compound, symmetry, case, theory, remark, calculated lowest direct band-gap energy E_dir [eV], observed
InAl3As4, P-43m, -, hybrid DFT (HSE06), -, 2.191, -
K2Te, Fm-3m, at 4.5 GPa, GW (G0W0@PBE), -, 4.403, -
GaSb-I, -, -0.75% biaxial strain in the (110) plane, DFT-PBEsol, doubtful: the gap is so narrow that the bands may be crossed or inverted, 0.076, "unstrained GaSb (zincblende, F-43m): band gap = 0.7 eV (300 K)"
galena (PbS), "Fm-3m, #225", +3% biaxial strain in the (111) plane, DFT (r2SCAN), -, 0.731, "unstrained PbS (rocksalt, Fm-3m): smallest direct gap = 0.41 eV (300 K)"
wurtzite GaN, -, -0.8% biaxial strain in the (11-20) plane, HSE06@PBE, -, 3.269, "unstrained GaN (hexagonal, P63mc): band gap = 3.44 eV (298 K)"
antifluorite Na2Te, -, -, GW (G0W0@LDA), -, 3.366, -
fluorite CdF2, Fm-3m, at 12 GPa, GW (G0W0@PBE), -, 6.509, CdF2 (Fm-3m) at ambient pressure: smallest direct gap = 8.7 eV
ScYN2, "P4/nmm, #129", -, DFT (r2SCAN), -, 0.462, -
α-quartz SiO2, -, -1.2% biaxial strain in the (0001) plane, HSE06@PBE, -, 8.020, "unstrained SiO2 (P42/mnm): optical gap = 8.75 eV (single crystal, 290 K, optical absorption threshold)"
Li3Sb, "Fm-3m, #225", at 3 GPa, DFT-PBEsol, -, 2.911, "Li3Sb (Fm-3m): smallest direct gap = 3.1 eV (film, optical)"
cubic BAs, "F-43m, #216", "+3.6% uniaxial strain along [111], other dimensions held", HSE06@PBE, -, 3.427, "unstrained BAs (F-43m): smallest direct gap = 4.12 eV (298 K, ellipsometry)"
rock-salt BaSe, -, at 2 GPa, HSE06@PBE, -, 2.832, "BaSe (NaCl structure, Fm-3m) at ambient pressure: smallest direct gap = 3.66 eV (2 K, at X)"
ZnO, F-43m, -, DFT-PBE, -, 0.617, band gap = 3.27 eV (zinc blende)
cubic Rb2GeF6, Fm-3m, on the lattice of Rb2PdF6, GW (G0W0@PBE), -, 10.65, -
moissanite-6H (SiC), -, started as P63mc (form 1), GW (G0W0@PBE), -, 4.063, "SiC (3C, F-43m): smallest direct gap = 5.8 eV (X5v-X1c critical point transition, assigned with band calculation, reflectivity)"
In4P3As, "P-43m, #215", -, PBE0, -, 1.683, -